Ti3VO8 (Immm), +1% uniaxial strain along [010] by GGA-PBE → atomic volume 10.6 A^3/atom
Li4Co3NiO8 (R-3m) by DFT-LDA → magnetization M 0.06 μB/atom
AlGaN2 (#31) by DFT-LDA → formation energy per atom -1.28 eV atom⁻¹
VSi3C4 (#156), at the lattice parameters of ZrSi3C4 by DFT-LDA → magnetization M 0.08 μB/atom
Ga4PAs3 (#38) by GGA-PBEsol → polycrystalline transverse sound velocity 3.005 km s⁻¹, elastic-constant Debye temperature T_D 354.2 K
GaIn (#39), uniaxial [001] strain of +1.2% by r2SCAN meta-GGA → cell parameter a 9.663 Å, length of lattice vector b 4.912 Å, lattice parameter c 8.139 Å, mass density 6.345 g cm⁻³, mean distance to the closest neighbouring atom 2.694 Å, minimum first-shell coordination distance d_min of In 2.820 Å
L12 Pt3Sc by r2SCAN meta-GGA → atomic volume 15.8 A^3/atom [experimental value: volume = 15.50 Å³/atom (diffraction)]
perovskite-type RbNbO3 (Amm2), -4.5% biaxial strain in the (001) plane, other dimensions held by GGA-PBEsol → lowest q = 0 optical phonon frequency ν_opt (minus sign if imaginary) 173.3 1/cm, mean high-frequency relative permittivity 5.599, polarization-averaged long-wavelength refractive index 2.366
AlGa2As3 (#156) by GGA-PBEsol → cell parameter a 4.024 Å, lattice parameter c 9.846 Å, mass density 4.706 g cm⁻³, mean distance to the closest neighbouring atom 2.461 Å, minimum first-shell coordination distance d_min of Al 2.459 Å, longest Al bond length in the first coordination shell 2.462 Å
K2SeBr6 (potassium hexabromoselenate(IV)) (#225), +1% (001) biaxial strain by GGA-PBEsol → mass density 3.780 g cm⁻³, mean distance to the closest neighbouring atom 2.809 Å, minimum first-shell coordination distance d_min of Se 2.563 Å, longest Se bond length in the first coordination shell 2.568 Å, perpendicular strain ε_⊥ along the (001) normal -1.105 %
Hf2VN3 (P21/m) by GGA-PBEsol → electronic DOS in a window of about ±0.4 eV centered on the Fermi energy 0.446 states/eV per atom, spin polarization near the Fermi level 15.04 %, largest local magnetic moment (spin contribution) 0.933 μ_B, energy relative to the P2/m ordering -1.131 meV/atom
Ti2HfN3 (#71), uniaxial [100] strain of -2.4% by GGA-PBE → atomic volume 10.3 A^3/atom
GaInN2 (#122) by GGA-PBEsol → ΔE (vs. P-6m2 phase) -284.4 meV/atom
Sn2Zn2Ti2Zr (#69) by PET-OMAD-S (machine-learned potential) → atomic volume 17.9 A^3/atom
TiZrBa2S6 (#25) by SevenNet-l3i5 (machine-learned potential) → lowest q = 0 optical phonon frequency ν_opt (minus sign if imaginary) -86.49 1/cm
AlY3N4 (#156) by HSE06@PBE → theoretical energy band gap 2.65 eV